C4H7BrINS2 (Cc): calculated and measured properties

### Volume
| source | value | notes |
|---|---|---|
| experiment | 14.56 Å³/atom | 293 K, diffraction |
| r2SCAN+D3(BJ) | 13.91 Å³/atom | calculated |
| PET-OMAD-S+D3(BJ) (machine-learned potential) | 12.95 Å³/atom | calculated |
| HSE06 | 16.74 Å³/atom | calculated |
| PET-MAD-S 1.6+D3(BJ) (machine-learned potential) | 13.91 Å³/atom | calculated |
| r²SCAN | 14.79 Å³/atom | calculated |
| GGA-PBEsol | 14.42 Å³/atom | calculated |
| r2SCAN+rVV10 | 13.75 Å³/atom | calculated |
| rVV10 | 13.89 Å³/atom | calculated |
| HSE06+D3 | 14.62 Å³/atom | calculated |
| PET-MAD-S 1.6 (machine-learned potential) | 14.86 Å³/atom | calculated |